- InBPSb in R3m: PET-OMat-S+D3(BJ) (machine-learned potential) atomic volume 21.6 Å³/atom
- TiHfCN in R3m, -1.5% [0001] uniaxial strain: PBEsol atomic volume 10.7 Å³/atom
- LaTaP2Cl2 in R-3m: RPBE atomic volume 24.0 Å³/atom
- Ni6Si4P in P21/m: PBE atomic volume 12.2 Å³/atom
- SiIn in I-4m2: PBE atomic volume 21.4 Å³/atom
- Li2ClBr in P3m1, +1% biaxial strain in the (0001) plane: revPBE+D3(BJ) atomic volume 21.7 Å³/atom
- Sr2IrCoO6 in P-1: PBE+U atomic volume 12.7 Å³/atom
- indium metaphosphate in Cc, ε_biax = -0.8% in the (001) plane: SevenNet-0 (machine-learned potential) atomic volume 13.8 Å³/atom; vs measured: unstrained InP3O9 (Cc): volume = 13.12 Å³/atom (diffraction)